Q: What does vdW-DF3-opt2 give for AgDyS₂ (P3̄m1)?
A: The calculated density is 6.60 g/cc.

Task: estimate the r2SCAN+U result for RuTiSr₂O₆ (I4/m).
Answer: calculated density 5.81 g/cc, energy relative to competing phases -6 meV/atom and density of states at the Fermi energy 0.21 per eV per atom

Q: What does DFT-HSE06 give for VOF (Pna21)?
A: The calculated VBM–CBM gap is 1.86 eV.

Q: What does r2SCAN+U give for Mn2O(AsO4) (C2/c)?
A: The degree of spin polarisation of a current flowing in the best direction is 0.0 %, the maximal altermagnetic spin-splitting energy is 0.00 eV, the mean altermagnetic spin-splitting energy ⟨ΔE⟩ is 0.000 eV and the energy of the lowest non-altermagnetic order relative to the lowest altermagnetic order is -0.7 meV per magnetic atom.

Q: What does DFT-r2SCAN give for V₁₁Rb₆O₂₈ (P1) (remark: the magnetic order is undecided)?
A: The maximum magnetic moment on an individual atom is 1.40 μ_B and the net magnetization is 0.08 T.

Task: estimate the DFT-r2SCAN result for ZnYbF₄ (I4₁/a).
Answer: mean atomic volume 13.2 Å3/atom

Q: What does r2SCAN+D4 give for Zr2Te (P4/nmm)?
A: The calculated density is 6.90 g/cc, the energy relative to competing phases is 78 meV/atom and the density of states at the Fermi energy is 0.43 per eV per atom.

Q: What does DFT-r2SCAN give for GaIr₂Nb₂As (I4̄2d)?
A: The formation energy is -0.71 eV/atom.

Q: What does DFT-r2SCAN give for Ni₂LaSi₂ (I4/mmm)?
A: The bulk modulus B_0 is 124 GPa.

Q: What does DFT-r2SCAN give for K4RuO4 (I4/m)?
A: The maximum magnetic moment on an individual atom is 1.00 μ_B, the net magnetization is 0.00 T and the magnetic energy difference ΔE = E_other − E_FM (lowest-energy other order) is -4 meV per magnetic atom.

Task: estimate the DFT-r2SCAN result for KAu3Se2 (C2/m).
Answer: formation energy -0.44 eV/atom

Task: estimate the r2SCANh result for Co₄CaO₅ (Pbcn).
Answer: maximum magnetic moment on an individual atom 2.43 μ_B, net magnetization 0.00 T and magnetic energy difference ΔE = E_other − E_FM (lowest-energy other order) -49 meV per magnetic atom

Task: estimate the DFT-r2SCAN result for InTi₃ (Pm3̄m).
Answer: magnetic moment per atom 1.16 μ_B/atom

Q: What does r2SCAN+U give for MnO2 (Pa-3)?
A: The maximum magnetic moment on an individual atom is 4.23 μ_B, the net magnetization is 0.00 T and the magnetic energy difference ΔE = E_other − E_FM (lowest-energy other order) is -46 meV per magnetic atom.
Measurements on MnO2 (P42/mnm) find an ordered moment of 2.34 μB (for Mn).

Q: What does r2SCAN+U give for Fe2MoO6 (C2)?
A: The calculated density is 3.19 g/cc and the energy relative to competing phases is 121 meV/atom.

Task: estimate the DFT-PBE result for AlZrIr₂ (P6₃/mmc).
Answer: formation energy -0.84 eV/atom

Task: estimate the AFQMC on the volume (with the RPA's size correction and r2SCAN's curve) result for CaGeN2 (I-42d).
Answer: equilibrium volume V_0 from auxiliary-field QMC 13.18 Å3/atom and auxiliary-field QMC bulk modulus B 111 GPa

Q: What does DFT-r2SCAN give for ordered Fe₂Te₀.₅Se₂.₅ (P1)?
A: The mean atomic volume is 25.2 Å3/atom.

Q: What does DFT-PBE give for Nb₄KO₅F (P4/mmm)?
A: The modulus of rigidity is 87 GPa and the Young's modulus (Y) is 217 GPa.

Q: What does r2SCAN+U give for Ti₂MnO₄ (P4₁)?
A: The mean atomic volume is 11.6 Å3/atom.

Task: estimate the DFT-HSE06 result for PdNa₄Se₃ (Immm).
Answer: calculated min. direct gap 1.63 eV

Task: estimate the r2SCAN+rVV10 result for InZn₂AgTe₄ (I4̄).
Answer: formation energy -0.42 eV/atom

Task: estimate the r2SCAN+U result for PdNiK₂F₆ (Fm3̄m).
Answer: mean atomic volume 14.2 Å3/atom

Q: What does DFT-r2SCAN give for Ni₂Lu₇Te₂ (Imm2)?
A: The maximum magnetic moment on an individual atom is 0.03 μ_B, the net magnetization is 0.02 T, the magnitude of the spin polarization at the Fermi level is 6 % and the magnetic energy difference ΔE = E_other − E_FM (lowest-energy other order) is 0.0 meV per magnetic atom.